La3Al15Hf5O37 [Cc, No. 9] by DFT-LDA (remark: doubtful: it includes the strain energy of another functional's geometry) -> ΔHf -3.5 eV atom⁻¹
hexagonal NbB2, +1.2% biaxial strain in the (10-10) plane by MACE-MPA-0 (machine-learned potential) -> E_strain 4.848 meV atom⁻¹, mean in-plane stress (negative in compression) 6.698 GPa
CdHg2ZnTe4 [P-4m2, No. 115] by hybrid DFT (HSE06) -> bulk modulus B0 42 GPa
UAsTe [P4/nmm] by DFT-LDA -> N(E) within ~0.2 eV of EF 2.716 states/eV per atom, spin polarization near the Fermi level 86.57 %, largest atomic spin magnetic moment 1.909 μB [measured: UAsTe (I4/mmm): ordered moment = 1.29 μB (for U, neutron diffraction)]
TaNb3Fe8 [R3m, No. 160], spins ferromagnetic by hybrid DFT (HSE06) -> V/N 14 Å³ per atom
Mg3YLu2Pd2Au [Amm2] by PET-OMat-S (machine-learned potential) -> minimum optical phonon frequency ω_min at the Γ point (imaginary modes negative) 53.47 cm^-1
In2Al4P5Sb [P3m1, No. 156], +0.5% biaxial strain in the (10-10) plane by hybrid DFT (HSE06) -> calculated energy gap 0.9 eV
SrMnAs [P4/nmm], at 4.5 GPa by DFT (r2SCAN) (remark: doubtful: the cell isn't fully relaxed) -> V/N 22 Å³ per atom
C6H10N2O4 [Ibam, No. 72], at 4 GPa by rVV10 -> calculated lowest direct bandgap 1.412 eV
K6Bi2SC4O16 [Fd-3] by DFT (r2SCAN) -> density 3.515 g/cm^3, average distance from each atom to its closest neighbor 1.688 Å, a-axis lattice constant 15.52 Å, average distance from the K site to its 6 nearest neighbors 2.708 Å
Mo6IrRh [Pm-3, No. 200] by DFT (r2SCAN) -> ΔHf 0.0 eV atom⁻¹
TaVNi12In2 [I4/mmm, No. 139] by DFT (PBEsol) -> V/N 12 Å³ per atom
rocksalt CdTe [Fm-3m, No. 225] by AM05 -> N(E) within ~0.2 eV of EF 0.478 states/eV per atom, mean Fermi speed 5.938 10⁵ m/s
TiClI3 [P63mc, No. 186] by HSE06+D3 -> density 3.429 g/cm^3, average distance from each atom to its closest neighbor 2.383 Å
BaSrNH [P63mc, No. 186] by DFT (PBEsol) -> V/N 22 Å³ per atom
Sr2Pt3Sb4 [P-4m2, No. 115] by PBEsol+SOC -> N(E) within ~0.2 eV of EF 0.446 states/eV per atom
U2Pt2In [P4/mbm] by DFT (PBEsol) (remark: not the ground state) -> N(E) within ~0.2 eV of EF 2.635 states/eV per atom, spin polarization near the Fermi level 67.52 %, largest atomic spin magnetic moment 1.536 μB
SeO3 [Cmcm, No. 63], at 1 GPa by r2SCAN+D3(BJ) -> V/N 17 Å³ per atom [measured: SeO3 (P-421c) at ambient pressure: volume = 15.32 Å³/atom (diffraction)]
PbCrF6 [Fm-3m, No. 225] by DFT (r2SCAN) -> largest atomic spin magnetic moment 1.788 μB
Ba2ScBiO6 [P4/mmm], P4/mmm order with 33% unlike pairs by DFT-LDA -> N(E) within ~0.4 eV of EF 0.213 states/eV per atom
C2H9N5O7 [P-1, No. 2] by DFT (r2SCAN) -> calculated lowest direct bandgap 2.138 eV
COSe [R3m, No. 160], +4.5% biaxial strain in the (10-10) plane, other dimensions held by r2SCAN+D3(BJ) (remark: without LO-TO splitting) -> highest optical phonon frequency at Γ 2015 cm^-1
Ta2CrCo [P4/mmm] by OFR2 -> V/N 14 Å³ per atom
SnPb2Si13 [P-42m, No. 111] by GFN1-xTB (tight binding) -> bulk modulus B0 72 GPa
Hf4Se2TeS5 [Cm, No. 8] by r2SCAN+rVV10 -> bulk modulus B0 33 GPa
CsKI2O6 [Pm, No. 6], +0.75% biaxial strain in the (001) plane by hybrid DFT (HSE06) -> calculated lowest direct bandgap 4.291 eV, E_strain 0.124 meV atom⁻¹, mean in-plane stress (negative in compression) 0.360 GPa
FeCo4Pt [F-43m], on the lattice of NbCo4Pt by DFT-LDA -> calculated energy gap 0.0 eV
ScNbCo4 [F-43m, No. 216] by MACE-MPA-0 (machine-learned potential) (remark: without LO-TO splitting) -> highest optical phonon frequency at Γ 303 cm^-1
Na2ZrSeO6 [R-3, No. 148], -2% biaxial strain in the (0001) plane by hybrid DFT (HSE06) -> strain perpendicular to the (0001) plane 1.617 %
CuMoO4-III, +2% biaxial strain in the (001) plane by vdW-DF-cx+U -> magnetization M 0.2 μB/atom
Bi4Se7S [Cm, No. 8], -1.6% uniaxial strain along [010] by PET-OMAD-S+D3(BJ) (machine-learned potential) -> V/N 24 Å³ per atom
Co3Si [Fm-3m] by hybrid DFT (HSE06) -> magnetization M 1.1 μB/atom